First-principles data

Ba2Sr2CaO5 in Cm
functional: SevenNet-l3i5 (machine-learned potential)
cell volume per atom: 19 Å³ per atom

Al2AsSb in No. 115, -0.5% uniaxial strain along [110]
functional: DFT (r2SCAN)
mean strain normal to the load axis: 0.161 %

AlPSiS in P3m1
functional: PET-MAD-S 1.6+D3(BJ) (machine-learned potential)
polycrystalline shear modulus in the Voigt-Reuss-Hill approximation: 22.60 GPa
E_Hill: 56.23 GPa
second-order elastic constant C11: 148.4 GPa
second-order elastic constant C12: 37.96 GPa
second-order elastic constant C13: 16.09 GPa
second-order elastic constant C33: 22.64 GPa

Ag2AlSn in P4/mmm
functional: DFT (PBEsol)
E_f: 0.0 eV/atom

Sn3GeSe4 in Pm, -0.75% uniaxial strain along [010]
functional: r2SCAN+rVV10
cell volume per atom: 26 Å³ per atom

Zr2Si in No. 140, +1.6% biaxial strain in the (001) plane, other dimensions held
functional: hybrid DFT (HSE06)
lowest Γ-point phonon frequency excluding acoustic modes (imaginary reported as negative): 143.6 1/cm

Cu2ZnI2Cl2 in No. 35
functional: DFT (PBEsol)
E_f: -0.6 eV/atom

ScBa2TaO6 in No. 38
functional: TASK
remark: doubtful
electron effective mass m*: 0.70 m_0

TiWCu in No. 129
functional: HISS+SOC
D(E) averaged from about 0.2 eV below to about 0.2 eV above E_F: 0.378 states/eV per atom

Heusler TiCu2Al, +1% biaxial strain in the (110) plane
functional: EAM (force field)
lowest Γ-point phonon frequency excluding acoustic modes (imaginary reported as negative): 143.7 1/cm

GeSi3 in No. 10
functional: HISS
calculated smallest direct gap: 1.199 eV

Nb6VAl in No. 200
functional: DFT (PBEsol)
lowest Γ-point phonon frequency excluding acoustic modes (imaginary reported as negative): 133.3 1/cm
λ_ep: 0.675
electron mean free path λ (300 K): 1.914 nm

CaGe2O5 in P-1, +1% biaxial strain in the (100) plane
functional: DFT (PBEsol)
cell volume per atom: 12 Å³ per atom
experiment: unstrained CaGe2O5 (P-1): volume = 11.35 Å³/atom (diffraction)

CdAgBi in No. 186
functional: hybrid DFT (HSE06)
D(E) averaged from about 0.2 eV below to about 0.2 eV above E_F: 0.309 states/eV per atom

LiTaOsPb in No. 216
functional: mBEEF
cell volume per atom: 16 Å³ per atom

BSi2As in No. 122, -1.5% biaxial strain in the (001) plane
functional: DFT (PBEsol)
lowest Γ-point phonon frequency excluding acoustic modes (imaginary reported as negative): 142.2 1/cm

MgHgO2 in No. 194
functional: DFT (LDA)
lowest Γ-point phonon frequency excluding acoustic modes (imaginary reported as negative): -32.50 1/cm

Ti2S in No. 194
functional: DFT (PBEsol)
lowest Γ-point phonon frequency excluding acoustic modes (imaginary reported as negative): 111.3 1/cm

alpha-VIr in Cmmm
functional: DFT (r2SCAN)
lattice parameter a: 5.744 Å
lattice parameter b: 6.728 Å
c: 2.810 Å
ρ: 14.87 g/cm3
average nearest-neighbor distance: 2.484 Å
experiment: a = 5.791, b = 6.756, c = 2.796 Å (diffraction, on the paper's own axes)

MgCd4Te5 in I-4m2
functional: MS2
cell volume per atom: 34 Å³ per atom

MnCo2Sn in No. 225, +3% uniaxial strain along [110], other dimensions held
functional: hybrid DFT (HSE06)
remark: doubtful; without LO-TO splitting
highest-frequency Γ mode without LO–TO splitting: 229 1/cm

Zr2RhGe in No. 11
functional: DFT (PBEsol)
Debye temperature from elastic constants: 324.8 K

Mg2GeO4 in Fd-3m, +3% uniaxial strain along [001]
functional: hybrid DFT (HSE06)
calculated bandgap: 5.1 eV
experiment: Mg2GeO4 (spinel, Fd-3m): optical gap = 5.1 eV (film, spectroscopic ellipsometry)

alpha-BeO, +1.8% shear strain between [0001] and [1-100]
functional: Tersoff (force field)
E_strain: 1.227 meV per atom
shear component of the stress tensor: 2.962 GPa

Y2Sc2Se3S in No. 6, -1% biaxial strain in the (001) plane
functional: DFT (PBEsol)
cell volume per atom: 21 Å³ per atom

CaAl2B2O7 in No. 155, at 4 GPa
functional: HSEsol
calculated bandgap: 6.5 eV

NaLuSb2O6 in R3
functional: SevenNet-l3i5 (machine-learned potential)
cell volume per atom: 15 Å³ per atom

CaCo2B2N in I4/mmm
functional: hybrid DFT (HSE06)
remark: doubtful: the cell isn't fully relaxed
calculated bandgap: 0.0 eV

W2Ru3Al3 in No. 38
functional: DFT (LDA)
D(E) averaged from about 0.2 eV below to about 0.2 eV above E_F: 0.463 states/eV per atom

Ca2FeN2 in No. 12
functional: AM05
remark: not the ground state
total magnetic moment per atom: 0.4 μB per atom

In6NP2As3 in P3m1, -2% biaxial strain in the (0001) plane
functional: DFT (r2SCAN)
lattice parameter a: 4.065 Å
c: 20.62 Å
ρ: 5.569 g/cm3
average nearest-neighbor distance: 2.469 Å
shortest In–neighbor distance in the first coordination shell: 2.167 Å
d_max from In to its first coordination shell: 2.627 Å

ZnBiAsSe in No. 160
functional: hybrid DFT (HSE06)
E_f: -0.3 eV/atom